First-principles data

When K₂GeBr₆ (Fm3̄m) is calculated with rev-vdW-DF2, the atomic volume is 30.5 A^3/atom.
We ran DFT-r2SCAN on BaVS3 (F222) and found that its atomic volume is 23.5 A^3/atom. Measurements on BaVS3 (P63/mmc) find a volume of 22.06 Å³/atom (diffraction).
When LiCo₂CrS₄ (lithium cobalt chromium sulfide) (R3̄m) is calculated with DFT-r2SCAN, the atomic volume is 17.0 A^3/atom.
When LaTaN₃ (lanthanum tantalum nitride) (Pmmm) is calculated with DFT-r2SCAN, the atomic volume is 13.6 A^3/atom.
When Li₅CoNi₂Si₄ (lithium cobalt nickel silicide) (P3̄m1) is calculated with DFT-PBEsol, the atomic volume is 11.4 A^3/atom.
When NiVF6 (R-3) is calculated with r2SCAN+U, the atomic volume is 12.0 A^3/atom.
We ran r2SCAN+U on KCuVF7 (C2/c) and found that its atomic volume is 15.2 A^3/atom.
When Cs₂IrO₃ (cesium iridium oxide) (Immm) is calculated with r2SCAN+rVV10, the atomic volume is 21.2 A^3/atom.
We ran DFT-r2SCAN on A15 Ti₃Hg (Pm3̄n) and found that its atomic volume is 17.3 A^3/atom. When Ti3Hg (Pm-3n) is measured, the volume is 17.44 Å³/atom (diffraction).
We ran DFT-r2SCAN on Na₄UO₅ (sodium uranium oxide) (I4/m) and found that its atomic volume is 13.0 A^3/atom.
We ran r2SCAN+U on Na2MnCl6 (R3) and found that its atomic volume is 24.1 A^3/atom.
When Cs7FeO2 (P3) is calculated with DFT-r2SCAN, the atomic volume is 83.1 A^3/atom.